Computed values

r²SCAN run on ZrO2 (space group Pca21), -2% biaxial strain in the (001) plane (remark: doubtful) finished: hole effective mass (harmonic mean over directions) = 2.167 m_e
SevenNet-0 (machine-learned potential) run on CoSb3 (cobalt triantimonide) (space group Im-3, No. 204) finished: average volume per atom = 23.8 Å³ per atom; vs expt.: volume 23.05 Å³/atom (diffraction)
r²SCAN+D3(BJ) run on In3Ga5Se6S2 (space group P3m1, No. 156) finished: m_e* = 0.15 m_e
PET-OMAD-S (machine-learned potential) run on Hf3ZrCN3 (space group Pm, No. 6) (remark: without LO-TO splitting) finished: highest optical phonon frequency at Γ = 692 cm^-1
HSE06@PBE run on Y2O3 (space group Ia-3), on the lattice of In2O3 finished: computed VBM–CBM gap = 6.25 eV; vs expt.: unstrained Y2O3 (Ia-3): band gap 5.6 eV (approximate)
BLYP run on cubic potassium manganese fluoride, +2% biaxial strain in the (001) plane, other dimensions held finished: net magnetic moment μ = 0.00 μ_B/atom
PBEsol+D3(BJ) run on MgCdSSe (space group P3m1, No. 156), +2.4% uniaxial strain along [11-20] finished: m_e* = 0.16 m_e
GGA-PBEsol run on YbPdBi (space group F-43m) finished: DOS near E_F (about ±0.2 eV) = 2.206 states/eV per atom, ⟨v_F⟩ = 1.178 10⁵ m/s
PET-OMAD-S (machine-learned potential) run on Ti2CdPb (space group Pmmm, No. 47), -0.75% biaxial strain in the (001) plane finished: min. optical phonon freq. at Γ (imag. as negative) = 74.47 cm^-1
GGA-PBEsol run on Sr2SnPbO6 (space group P4/mmm, No. 123) finished: ΔE_f = -1.99 eV atom⁻¹
HSE06@PBE run on ordered GaP0.875As0.125 (space group F-43m, No. 216), +2.25% biaxial strain in the (111) plane, other dimensions held finished: computed VBM–CBM gap = 1.72 eV
GGA-PBEsol run on Bi4NO4Br (space group C2/m, No. 12), -4.5% uniaxial strain along [010], other dimensions held finished: elastic strain energy = 18.72 meV/atom, σ_uniaxial (tensile > 0) = -7.398 GPa
LDA run on 1T-HfSe2 (space group P-3m1), +2.25% shear strain between [11-20] and [0001] finished: elastic strain energy = 0.569 meV/atom, shearing stress = 0.349 GPa
PET-OMat-S (machine-learned potential) run on Ru4Pt (space group P-3m1, No. 164), -3% biaxial strain in the (0001) plane, other dimensions held finished: elastic strain energy = 60.44 meV/atom, average of the two in-plane principal stresses (tension taken as positive) = -25.22 GPa
GGA-PBEsol run on Ti6BSi2 (space group P-62m), +1.6% biaxial strain in the (0001) plane finished: computed VBM–CBM gap = 0.00 eV
SevenNet-l3i5 (machine-learned potential) run on Ti3NbAl2C2 (space group P-6m2, No. 187) finished: G_VRH = 70.36 GPa, VRH-averaged elastic modulus E = 181.6 GPa, ω_max(Γ) of the simulation cell = 550.1 cm^-1, total-energy difference E − E(ordered P3m1) = 0.292 meV/atom
SCAN run on Au3TaS2Te2 (space group Cmm2), -1.6% biaxial strain in the (010) plane finished: hole effective mass (harmonic mean over directions) = 0.272 m_e, elastic strain energy = 3.897 meV/atom, average of the two in-plane principal stresses (tension taken as positive) = -1.420 GPa
GGA-PBE run on HfZr2TiO8 (space group Cmm2, No. 35), +2.4% biaxial strain in the (001) plane finished: longest center-to-vertex distance in the Hf coordination polyhedron = 2.159 Å, relative change in the (001) interplanar spacing = -1.329 %
r²SCAN run on Pt3Ni4 (space group C2/m, No. 12), spins ferromagnetic finished: net magnetic moment μ = 0.63 μ_B/atom
GGA-PBE run on Sn3Si2C3 (space group P3m1, No. 156) finished: DOS near E_F (about ±0.2 eV) = 0.253 states/eV per atom
HSE06@PBE run on In2AlAsSb2 (space group Imm2, No. 44), at 3 GPa finished: computed VBM–CBM gap = 0.84 eV
LAK run on ordered Mg0.375Zn0.625O (space group Pm, No. 6) (remark: doubtful: it includes the strain energy of another functional's geometry) finished: ΔE_f = -2.23 eV atom⁻¹
RPBE run on GeSiO3 (space group Pm-3m) finished: computed smallest direct gap = 2.601 eV
PET-OMat-S (machine-learned potential) run on PtCoSi2 (space group Pmc21), +1.2% uniaxial strain along [100] finished: elastic strain energy = 0.540 meV/atom, σ_uniaxial (tensile > 0) = 1.099 GPa
LDA run on GeSc2Se2Te2 (space group Imm2), -1% biaxial strain in the (001) plane finished: elastic strain energy = 3.170 meV/atom, average of the two in-plane principal stresses (tension taken as positive) = -1.864 GPa
WC run on PbTaTe3 (space group P63/mmc, No. 194), at 2 GPa finished: computed VBM–CBM gap = 0.00 eV
GGA-PBE run on LaLi2AlO4 (space group C2/m, No. 12), at 10 GPa finished: hole effective mass (harmonic mean over directions) = 1.266 m_e
r²SCAN+rVV10 run on NbW2S6, two-dimensional structure, +1% biaxial strain in its plane finished: work function φ = 5.96 eV
LDA run on ordered Sn0.25Ge0.125Si0.625 (space group Pm, No. 6), +4.5% biaxial strain in the (100) plane, other dimensions held finished: elastic strain energy = 47.59 meV/atom, average of the two in-plane principal stresses (tension taken as positive) = 6.589 GPa
GGA-PBEsol run on Mo6IrPt (space group Pm-3, No. 200) finished: lattice constant a = 4.952 Å, mass per unit volume = 13.17 g/cm3, mean nearest-neighbour (NN) spacing = 2.542 Å
GW (G0W0@LDA) run on rhombohedral cesium germanium chloride (space group R3m, No. 160), +1.5% uniaxial strain along [1-100] finished: computed smallest direct gap = 3.775 eV
PET-OMat-S (machine-learned potential) run on PtCo2Si6 (space group Immm, No. 71) finished: ΔE_f = -0.46 eV atom⁻¹